formula & symmetry & theory & result & measured \\
\hline
BiVO$_8$Se$_2$ & P2$_1$/c & PBE0 & cell volume per atom 14.4 Å^3/atom & volume 13.71 Å³/atom (293 K, diffraction) \\
filled skutterudite Fe$_4$PrP$_{12}$ & - & LAK & formation energy -0.29 eV atom⁻¹ & - \\